First-principles data

PBE0 run on beryllium oxide BeO (Pm-3n), N_O, site fraction 1/24 (remark: doubtful) finished: theoretical maximum bandgap in the neighbourhood of the Fermi energy = 3.658 eV; vs observed: undoped BeO (P63mc): band gap 10.6 eV
r²SCANh run on AgGaSSe (I2_12_12_1) finished: theoretical maximum bandgap in the neighbourhood of the Fermi energy = 1.861 eV, theoretical occupied-unoccupied gap = 1.861 eV; vs observed: AgGaSSe (alloy, I-42d): band gap 2.33 eV (nanostructure, UV-vis absorption edge extrapolation)